crystal  symmetry  case  functional  result  experimental value
Nb₂Mn₃Be  P6₃/mmc  double counting: fixed, bands: pbesol, kelvin: 600  PBEsol+DMFT at 600 K with a fixed double counting  magnetic ions' share of the states at the poorer edge of the gap by DMFT, taken as 0 if there is no gap or a wide band sets it 0.00 %  -
Zr₂VCrAs₂  Immm  -  r²SCAN  formation energy -0.87 eV per atom  -
HoCoB₅O₁₀  P2₁/c  -  r2SCAN+U  bulk modulus 165 GPa  -
CoBTe3  P-3  -  r2SCAN+rVV10  volume 22.4 Å³ per atom  -
magnesium sulfide  I4/mcm  -  r2SCAN, harmonic  lowest optical phonon at Γ (negative if imaginary) by r2SCAN 77 cm⁻¹; highest phonon at Γ without the LO shift by r2SCAN 386 cm⁻¹; lowest phonon among the waves that double the cell (negative if imaginary) by r2SCAN 23 cm⁻¹; most imaginary phonon (negative, or 0 if there is none) by r2SCAN 0 cm⁻¹; top of the phonon spectrum by r2SCAN 434 cm⁻¹; mean phonon frequency by r2SCAN 232 cm⁻¹  MgS (Fm-3m): highest zone-centre phonon 240 cm⁻¹ (infrared spectroscopy)
Lu₂ZnO₄  P6₃/mmc  -  r²SCAN  formation energy -2.98 eV per atom  -
Co3Si5  R-3m  -  r²SCAN  volume 11.9 Å³ per atom  -
Mn₃Ru₂O₁₀  P4₂/mnm  -  r2SCAN+U  volume 10.0 Å³ per atom  -
Fe(OH)Br  C2/m  -  r2SCAN+U+rVV10  largest atomic moment 3.43 μB; magnetisation 0.00 T; lead of parallel spins over the best other order -4 meV per magnetic atom  -
TiV2S7  P21/m  -  r2SCAN+rVV10  volume 18.4 Å³ per atom  -
CuGe₂O₅  P1  -  r²SCAN  net magnetic moment 0.00 μB per atom  -
TiGeMoO₆  P4̄2₁m  -  r2SCAN+U  density 5.50 g/cm³; energy above competing phases 28 meV/atom; states at Fermi level 0.02 per eV per atom  -